Relaxed structures from a DFT study of Be on W's site in WS2 (P63/mmc)

They can include metastable forms and reference structures, such as a clean host or a free molecule. Learned potentials proposed many of the starting structures, and made any amorphous part.

A periodic cell (BeS36W17, charge -2, net moment 2 μB), relaxed in DD-RSH-CAM:
54
Lattice="9.5115 0 0 4.7557 8.2372 0 0 0 12.4942" pbc="T T T"
S 1.558 0.936 1.613
S 4.746 0.91 1.558
S 7.885 0.89 1.599
S 6.377 3.648 1.597
S 9.517 3.633 1.612
S 3.201 3.679 1.567
S 4.76 6.442 1.598
S 7.947 6.422 1.558
S 11.086 6.403 1.561
W 3.205 1.85 3.121
W 6.303 1.78 3.129
Be 10.105 2.178 3.098
W 4.771 4.582 3.124
W 7.949 4.62 3.122
W 11.132 4.593 3.121
W 6.388 7.317 3.122
W 9.509 7.321 3.124
W 12.62 7.313 3.13
S 1.548 0.939 4.618
S 9.515 3.62 4.619
S 4.738 0.908 4.691
S 7.868 0.88 4.675
S 3.198 3.677 4.677
S 6.377 3.651 4.653
S 4.764 6.441 4.653
S 7.946 6.42 4.687
S 11.082 6.396 4.689
S 3.171 1.831 7.817
S 6.344 1.829 7.815
S 9.512 1.831 7.815
S 4.758 4.578 7.819
S 7.929 4.576 7.817
S 11.097 4.575 7.817
S 6.341 7.325 7.817
S 9.513 7.324 7.819
S 12.683 7.326 7.814
W 1.59 0.921 9.37
W 4.762 0.923 9.371
W 7.932 0.92 9.37
W 3.176 3.666 9.37
W 6.348 3.664 9.37
W 9.517 3.665 9.37
W 4.761 6.414 9.37
W 7.931 6.411 9.37
W 11.105 6.411 9.37
S 3.17 1.831 10.924
S 6.345 1.829 10.926
S 9.512 1.83 10.925
S 4.759 4.577 10.921
S 7.928 4.575 10.923
S 11.098 4.576 10.923
S 6.342 7.325 10.923
S 9.514 7.323 10.921
S 12.683 7.325 10.925

A periodic cell (BeS36W17, net moment 2 μB), relaxed in DD-RSH-CAM:
54
Lattice="9.5115 0 0 4.7557 8.2372 0 0 0 12.4942" pbc="T T T"
S 7.764 0.817 1.355
S 4.701 0.909 1.605
S 6.327 3.689 1.607
S 4.773 6.374 1.603
S 7.931 6.409 1.622
S 11.057 6.367 1.599
S 1.559 0.882 1.672
S 3.092 3.619 1.703
S 9.476 3.658 1.678
Be 9.265 1.682 2.396
W 6.336 1.832 3.074
W 12.677 7.307 3.07
W 3.18 1.765 3.243
W 4.729 4.556 3.176
W 7.915 4.621 3.203
W 11.044 4.624 3.242
W 6.37 7.283 3.195
W 9.523 7.33 3.168
S 8.26 1.102 4.297
S 4.861 0.918 4.704
S 6.351 3.626 4.695
S 4.73 6.428 4.691
S 11.149 6.503 4.71
S 1.674 0.853 4.751
S 3.147 3.65 4.752
S 9.503 3.784 4.758
S 7.949 6.427 4.755
S 3.175 1.831 7.82
S 6.349 1.83 7.821
S 9.514 1.832 7.822
S 4.759 4.579 7.819
S 7.933 4.579 7.819
S 11.098 4.579 7.819
S 6.346 7.327 7.82
S 9.517 7.327 7.821
S 12.687 7.33 7.82
W 1.594 0.923 9.372
W 4.765 0.924 9.371
W 7.937 0.924 9.376
W 3.178 3.668 9.368
W 6.35 3.669 9.367
W 9.52 3.669 9.371
W 4.766 6.414 9.368
W 7.935 6.415 9.369
W 11.107 6.414 9.369
S 3.174 1.835 10.923
S 6.342 1.839 10.919
S 9.518 1.835 10.924
S 4.759 4.578 10.919
S 7.93 4.58 10.92
S 11.101 4.579 10.921
S 6.346 7.325 10.921
S 9.516 7.325 10.921
S 12.688 7.319 10.919

A periodic cell (BeS36W17, charge -1, net moment 3 μB), relaxed in DD-RSH-CAM:
54
Lattice="9.5115 0 0 4.7557 8.2372 0 0 0 12.4942" pbc="T T T"
S 7.765 0.82 1.367
S 4.696 0.903 1.584
S 6.345 3.692 1.611
S 4.784 6.392 1.611
S 7.929 6.411 1.621
S 11.053 6.363 1.585
S 1.541 0.907 1.681
S 3.122 3.635 1.675
S 9.483 3.633 1.678
Be 9.251 1.68 2.437
W 6.309 1.814 3.072
W 12.652 7.299 3.07
W 3.194 1.791 3.221
W 4.743 4.565 3.167
W 7.928 4.619 3.199
W 11.074 4.615 3.221
W 6.376 7.3 3.198
W 9.52 7.328 3.161
S 8.22 1.083 4.317
S 1.656 0.872 4.749
S 4.84 0.912 4.714
S 6.357 3.627 4.684
S 3.162 3.657 4.736
S 4.733 6.433 4.684
S 7.956 6.427 4.743
S 11.137 6.484 4.713
S 9.509 3.753 4.753
S 3.175 1.832 7.821
S 6.349 1.831 7.823
S 9.514 1.833 7.822
S 4.76 4.58 7.821
S 7.932 4.579 7.821
S 11.1 4.579 7.821
S 6.345 7.327 7.821
S 9.517 7.326 7.824
S 12.687 7.33 7.822
W 1.594 0.923 9.373
W 4.765 0.924 9.374
W 7.937 0.924 9.378
W 3.179 3.668 9.372
W 6.351 3.669 9.371
W 9.521 3.668 9.373
W 4.766 6.414 9.372
W 7.934 6.414 9.373
W 11.107 6.413 9.373
S 3.174 1.834 10.926
S 6.343 1.838 10.923
S 9.519 1.835 10.927
S 4.76 4.579 10.923
S 7.931 4.579 10.925
S 11.101 4.578 10.925
S 6.346 7.325 10.925
S 9.516 7.324 10.924
S 12.688 7.321 10.923
